At the LDA level, BiNa2O6Ta in No. 146 shows a hole eff. mass (directional harmonic avg.) of 3.650 mₑ. At the SevenNet-l3i5+D3(BJ) (machine-learned potential) level, Sn3S2Se4 in P3m1 shows an atomic volume of 25.0 A^3/atom. At the HSE06 level, Au2MgMnN2Pd4 in No. 139 (remark: not the ground state) shows a computed band-gap energy of 0.00 eV. According to optB88-vdW, AlAs2Ga3P2 in No. 156 (+0.8% [1-100] uniaxial strain) has a computed band-gap energy of 0.81 eV. According to PBEsol, BeS in No. 136 (+1.5% equibiaxial strain in (001)) has a softest optical mode frequency at q = 0 (negative if unstable) of 76.91 1/cm, a lattice thermal conductivity at 300 K, averaged over x, y and z of 64.72 W/(m K), a κL (⊥ c, 300 K) of 51.58 W/(m K), a c-axis lattice thermal conductivity at 300 K of 90.98 W/(m K) and an isotropic average of the lattice thermal conductivity tensor at 300 K in the absence of isotopic disorder of 67.62 W/(m K). At the PBEsol level, Al5Ir in No. 47 shows an atomic volume of 14.9 A^3/atom. According to r2SCAN, Hf2ZrN in Cmmm (+1.2% uniaxial strain along [010]) (remark: without LO-TO splitting) has a highest optical phonon frequency at Γ of 612 1/cm. At the r2SCAN level, PtSi in No. 12 shows an atomic volume of 16.2 A^3/atom. As measured, PtSi (Pnma) has a volume of 14.95 Å³/atom (diffraction). According to PBEsol, As2In5P2Sb in No. 44 has a computed band-gap energy of 0.00 eV. At the HSE06 level, Hg2Mg2S3Se in No. 156 shows a softest optical mode frequency at q = 0 (negative if unstable) of 23.81 1/cm. According to optPBE-vdW, PtS6SnZr in No. 8 (cell parameters taken from ZrSnPtSe6) has a computed lowest direct band-gap energy E_dir of 1.230 eV. According to r2SCAN, AlN3ScY in No. 156 (remark: without LO-TO splitting) has a highest optical phonon frequency at Γ of 681 1/cm. According to r2SCAN, beta-Ga2Se3 in Cc (+4.5% biaxial strain in the (010) plane) has a first-shell Se bond distance (max.) of 2.528 Å and a relative change in the (010) interplanar spacing of -1.920 %. At the HSE06 level, BaPt2Y in No. 38 shows a computed band-gap energy of 0.00 eV. According to WC, FLiPbTe in No. 129 (at 6 gigapascals) has a computed lowest direct band-gap energy E_dir of 0.892 eV. According to WC, ZnZr3 in No. 47 has a near-Fermi-level density of states (DOS, window half-width ≈ 0.2 eV) of 0.960 states/eV per atom. According to r2SCAN+D3(BJ), Hf2SSe5Zr in No. 8 (biaxially strained by +2% in the (001) plane, cell otherwise fixed) has a softest optical mode frequency at q = 0 (negative if unstable) of 55.50 1/cm. According to v2-sregTM, AsCa4OSb in No. 107 (biaxially strained by +1.6% in the (100) plane, cell otherwise fixed) has a computed band-gap energy of 1.29 eV. According to LDA, GaMnV in No. 107 (+0.75% [001] uniaxial strain) (remark: without LO-TO splitting) has a highest optical phonon frequency at Γ of 351 1/cm. At the HSE06 level, MgS in No. 59 shows a computed lowest direct band-gap energy E_dir of 4.445 eV. According to PET-OMat-S (machine-learned potential), Mg4Se5Zn in No. 119 has a Voigt–Reuss–Hill shear modulus of 17.05 GPa, an E_VRH of 45.54 GPa, a second-order elastic constant C11 of 74.35 GPa, a second-order elastic constant C12 of 24.29 GPa, a second-order elastic constant C13 of 39.04 GPa and a second-order elastic constant C33 of 61.71 GPa. According to MACE-MPA-0 (machine-learned potential), Au4Ni3Pt in No. 166 has a Voigt–Reuss–Hill shear modulus of 47.21 GPa, an E_VRH of 129.1 GPa, a second-order elastic constant C11 of 229.8 GPa, a second-order elastic constant C12 of 135.7 GPa, a second-order elastic constant C13 of 119.1 GPa and a second-order elastic constant C33 of 251.4 GPa. According to HSE06, Cs2SeF2Cl4 in I4/mmm (+1.5% uniaxial strain along [110]) has a softest optical mode frequency at q = 0 (negative if unstable) of -29.10 1/cm. According to PBEsol, BaCu2In in No. 51 has a near-Fermi-level density of states (DOS, window half-width ≈ 0.4 eV) of 0.580 states/eV per atom, a Voigt–Reuss–Hill shear modulus of 20.01 GPa, an E_VRH of 52.50 GPa, a highest Γ-point phonon frequency of the simulation cell of 207.8 1/cm, a Poisson's ratio (Hill) of 0.312 and a speed of sound (longitudinal, polycrystalline) of 3.237 km/s.